Computed values

Formula	Symmetry	Case	Functional	Result	experiment
C54 TiSi2	Fddd	-	r²SCAN	cell parameter a 4.785 Å; length of lattice vector b 8.239 Å; cell length c 8.519 Å	a = 4.8, b = 8.27, c = 8.55 Å (quoted from Rosenkranz and Frommeyer, on the paper's own axes)
SnGeSe2	Pmn21	-	rev-vdW-DF2	cell parameter a 4.030 Å; length of lattice vector b 11.27 Å; cell length c 4.462 Å; theoretical density 5.724 g/cm^3; average nearest-neighbor distance 2.688 Å; Se–neighbour distance averaged over the 3 closest atoms 2.710 Å	-
HfTiNbN₃	Imm2	-	GGA-PBEsol	cell parameter a 3.087 Å; length of lattice vector b 4.363 Å; cell length c 9.326 Å	-
Hf₃Zr₂Sn	Pmm2	Pb_Sn, Pb doping level: 12.5%	GGA-PBEsol	cell parameter a 3.185 Å; length of lattice vector b 15.18 Å; cell length c 5.393 Å; mean dopant-site bond length (CN = 12) 3.152 Å; ΔV/V (per-atom volumes) 0.278 %	-
TaNbC	P3m1	B_C, site fraction 1/9	GGA-PBEsol	cell parameter a 3.106 Å; cell length c 4.942 Å; mean dopant-site bond length (CN = 6) 2.212 Å; ΔV/V (per-atom volumes) 0.513 %	-
LiPt6Cd	P4/mmm	-	GGA-PBEsol	cell parameter a 3.905 Å; cell length c 7.813 Å; theoretical density 17.97 g/cm^3; average nearest-neighbor distance 2.715 Å; Pt–neighbour distance averaged over the 12 closest atoms 2.762 Å	-
rock-salt yttrium monoselenide	-	-	GGA-PBEsol	cell parameter a 5.691 Å; theoretical density 6.051 g/cm^3; average nearest-neighbor distance 2.845 Å; shortest interatomic distance 2.845 Å	a = 5.75 Å (diffraction)
Ta₃NbO₁₀	Cm	S_O (site 7 of 8), site fraction 1/20	GGA-PBE	cell parameter a 7.901 Å; length of lattice vector b 7.817 Å; cell length c 6.919 Å; mean dopant-site bond length (CN = 3) 2.431 Å; ΔV/V (per-atom volumes) 3.204 %	-
WMoGeSi₃	Amm2	-	GGA-PBE	cell parameter a 4.603 Å; length of lattice vector b 4.600 Å; cell length c 7.968 Å	-
LiBi	P4/mmm	-	r²SCAN	cell parameter a 3.344 Å; cell length c 4.228 Å; theoretical density 7.583 g/cm^3; average nearest-neighbor distance 3.172 Å; shortest interatomic distance 3.172 Å	a = 4.75 Å (L1_0, face-centred tetragonal cell), density = 7.43 g/cm³ (tetragonal, X-ray)
InSbTe3	-	sheet	GGA-PBEsol	cell parameter a 4.227 Å; z_max − z_min of the atomic positions 7.059 Å	-
SnGe₇	P3m1	-	GGA-PBEsol	cell parameter a 4.098 Å; cell length c 13.40 Å	-
GdYPt₂Bi₂	R3m	Lu_Y, site fraction 1/4	GGA-PBEsol	cell parameter a 4.706 Å; cell length c 23.06 Å; mean dopant-site bond length (CN = 4) 2.848 Å; ΔV/V (per-atom volumes) -0.465 %	-
PbMg₃Se₂Te₂	R3m	-	GGA-PBE	cell parameter a 4.163 Å; cell length c 41.39 Å	-
SrZn2Sb2	P-3m1	Se substituting for Sb, 1 in 12	r²SCAN	cell parameter a 4.529 Å; cell length c 7.614 Å; mean dopant-site bond length (CN = 4) 2.766 Å; ΔV/V (per-atom volumes) -0.615 %	-
Mg₃Zn₂O₅	R-3m	-	GGA-PBE	cell parameter a 3.033 Å; cell length c 36.98 Å; theoretical density 4.796 g/cm^3; average nearest-neighbor distance 2.131 Å; Zn–neighbour distance averaged over the 6 closest atoms 2.165 Å	-
HfTiN₂	P4/mmm	(001) biaxial strain, ε_∥ = +2%	GGA-PBEsol	cell parameter a 3.158 Å; cell length c 4.328 Å	-
Zn₅S₄Se	R3m	-	GGA-PBEsol	cell parameter a 3.826 Å; cell length c 46.98 Å	-
tetragonal STO	I4/mcm	-	LDA	cell parameter a 5.435 Å; cell length c 7.751 Å	a = 5.507, c = 7.796 Å (50 K)
Sr₂TiSnO₆	P4/mmm	-	GGA-PBE	cell parameter a 5.687 Å; cell length c 4.042 Å; theoretical density 5.562 g/cm^3; average nearest-neighbor distance 2.155 Å; Sr–neighbour distance averaged over the 12 closest atoms 2.849 Å	-
SiPb	P6₃mc	Ge_Pb, site fraction 1/18	GGA-PBE	cell parameter a 4.402 Å; cell length c 7.224 Å; mean dopant-site bond length (CN = 4) 2.494 Å; ΔV/V (per-atom volumes) -1.876 %	-
cubic perovskite cesium cadmium bromide	Pm-3m	-	GGA-PBEsol	cell parameter a 5.477 Å; theoretical density 4.901 g/cm^3; average nearest-neighbor distance 2.966 Å; Cd–neighbour distance averaged over the 6 closest atoms 2.739 Å	a = 5.33 Å (diffraction); CsCdBr3 (hexagonal, P63/mmc): density = 4.77 g/cm³
Hf₂TaWC₃	R3m	Sc_Ta, site fraction 1/4	GGA-PBE	cell parameter a 3.200 Å; cell length c 30.76 Å; mean dopant-site bond length (CN = 6) 2.284 Å; ΔV/V (per-atom volumes) 0.812 %	-
TiTaCN	R3m	-	r²SCAN	cell parameter a 3.081 Å; cell length c 15.18 Å	-